Calculated properties

Calculations on the (11-20) surface of LaH2F (P6/mmm) (4.1 Å film) with r2SCAN yield a VBM depth below vacuum of 5.07 eV.
Calculations on the (110) surface of AgAlTe2 (I-42d) (13.2 Å film) with PBEsol yield a VBM depth below vacuum of 5.34 eV.
With PBEsol+D3, we obtain for a slab cut parallel to the (110) plane of BC2P (about 11 Å thick ({112} on the underlying tetragonal axes)) a VBM depth below vacuum of 5.06 eV.
Calculations on a L11 AgSbTe2(11-20) slab (4.3 Å film) with PBE yield a VBM depth below vacuum of 4.20 eV.
Calculations on the (001) surface of Na4SnS4 (P-421c) (10.4 Å film) with PBEsol yield a VBM depth below vacuum of 5.91 eV.
With AM05, we obtain for the (11-20) surface of InGaP2 (P3m1) (6.1 Å film) a VBM depth below vacuum of 5.35 eV.
With PBE0, we obtain for the (100) surface of TiO2-II (Pbcn) (6.8 Å film) a VBM depth below vacuum of 9.37 eV. As measured, TiO2 (anatase, I41/amd) has an ionisation energy of 7.3 eV (valence band maximum relative to vacuum).
Calculations on an AsSSbTe2(010) slab (C2/m, #12) (6.1 Å film) with PBE yield a VBM depth below vacuum of 4.75 eV.
Calculations on the (11-20) surface of NaBiS2 (R-3m) (4.0 Å film) with PBEsol yield a VBM depth below vacuum of 4.88 eV.
With PBE, we obtain for an ordered Ga0.5Al0.5As(11-20) slab (P3m1, #156) (10.0 Å film) a VBM depth below vacuum of 5.25 eV.
Calculations on a 2D slab of rhombohedral S2W (2 layers) with HSE06@PBE (remark: doubtful) yield a VBM depth below vacuum of 5.41 eV. Experimentally, S2W (R3m) has an ionisation energy of 5.74 eV (film, 1 layer).
Calculations on an As-on-Se substitution in a sheet of ordered InSe0.5S0.5 (1 in 8) with r2SCAN yield a VBM depth below vacuum of 6.14 eV.